Computed values

crystal	space group	system	theory	remark	result	lab value
coesite (SiO2)	-	substitutional Mg on the Si site (site 2 of 2), 1-in-8 replacement	PBEsol	-	energy of substitution 6.59 eV	-
Ge2Si	P-3m1	P substituting for Si (next to 3 Ge and 1 Si), 1 in 12	r²SCAN	-	a-axis length 3.957 Å; lattice parameter c 19.28 Å; mean dopant-site bond length (CN = 4) 2.401 Å; volume change per atom -0.076 %	-
antiperovskite Ba3SnO	-	-	PBEsol	-	atomic volume 31.8 Å³/atom	volume 32.34 Å³/atom (diffraction)
(010) LaCrS3 surface	Pnma, orthorhombic	3.8 Å thick layer	HSEsol	-	VBM depth below vacuum 5.81 eV	-
Zr12In3Ga	P4/mmm	neutral In vacancy (site 1 of 2), 32-atom cell	r²SCAN	-	density of electronic states g(E) within roughly 0.4 eV on either side of the Fermi level 0.939 states/eV per atom	-
HfRhAl	Pnma, orthorhombic	-	PBEsol	-	lowest zone-centre optic mode frequency (negative when imaginary) 43.22 cm^-1	-
(10-10) heazlewoodite-type Ni3Se2 surface	-	6.9 Å thick layer	LDA	doubtful: it includes the strain energy of another functional's geometry	surface energy γ 1.18 J m-2	-
CaPb2Te3	P-3m1, trigonal	-	PBEsol	-	theoretical direct gap Eg,dir 1.034 eV	-
W3MoCrN5	P3m1, trigonal	-	PBEsol	-	a-axis length 2.821 Å; lattice parameter c 13.98 Å	-
ScSb3Se4Te2	Cm, monoclinic	ultrathin sheet, 1-layer	LDA	doubtful	conduction band minimum below the vacuum level 4.99 eV	-
Sc2Pd5Al	Pbam, orthorhombic	substitutional La on the Sc site, 1-in-8 replacement	HSE12	-	density of electronic states g(E) within roughly 0.4 eV on either side of the Fermi level 0.360 states/eV per atom	-
Sc3Pd2Al4	P-6, hexagonal	-	HSE06	-	density of electronic states g(E) within roughly 0.4 eV on either side of the Fermi level 0.292 states/eV per atom	-
Ba8SrPt4	P-1, triclinic	neutral C interstitial defect, simulation box of 26 atoms	PBEsol	-	density of electronic states g(E) within roughly 0.4 eV on either side of the Fermi level 0.642 states/eV per atom	-
PdF4	Cmce, orthorhombic	ultrathin sheet, 1-layer	r²SCAN+D3(BJ)-ATM	-	density of electronic states g(E) within roughly 0.2 eV on either side of the Fermi level 0.478 states/eV per atom	-
(111) Hf2Rh6C surface	Fm-3m, cubic	18.3 Å thick layer	HSE06	-	density of electronic states g(E) within roughly 0.2 eV on either side of the Fermi level 0.605 states/eV per atom	-
In2GaAlTe4	C2	(100) surface, 7.0 Å film	HISS	-	conduction band minimum below the vacuum level 3.79 eV	-
SrRuOsO6	P312, trigonal	substitutional N on the O site, with 16.7% nitrogen	LDA	doubtful: the moment doesn't fit the electron count, so bands are partly filled on this k-mesh	total spin moment per cell 0.802 μB; largest atomic spin magnetic moment 0.609 μB	-
Sc3Zn4Al2	C2/m, monoclinic	-	PET-OMAD-S (machine-learned potential)	-	atomic volume 17.2 Å³/atom	-
NaBH3	P-1, triclinic	substitutional K on the Na site, 1-in-12 replacement	r²SCAN+D3(BJ)-ATM	-	energy of substitution -0.11 eV	-
Fr4Na3AgS4	C2/m	-	r²SCAN	-	formation enthalpy -0.97 eV/atom	-
(001) RhPt surface	P4/nmm, tetragonal	7.7 Å thick layer	PBEsol	-	density of electronic states g(E) within roughly 0.2 eV on either side of the Fermi level 1.233 states/eV per atom	-
(100) TaCoNi surface	I4mm, tetragonal	4.7 Å thick layer	LDA	-	density of electronic states g(E) within roughly 0.2 eV on either side of the Fermi level 1.165 states/eV per atom; spin polarization around the Fermi energy -33.28 %; largest atomic spin magnetic moment 0.997 μB	-
IrNi5Au2	Immm	-	PBEsol	doubtful	density of electronic states g(E) within roughly 0.4 eV on either side of the Fermi level 1.678 states/eV per atom; spin polarization around the Fermi energy -19.58 %; largest atomic spin magnetic moment 0.380 μB	-
(110) Hf4MoPd3 surface	P4/mmm, tetragonal	11.5 Å thick layer	r²SCAN	-	avg. NN distance rNN 2.755 Å; slab thickness between the outermost nuclei 9.331 Å; shortest interatomic distance 2.688 Å	-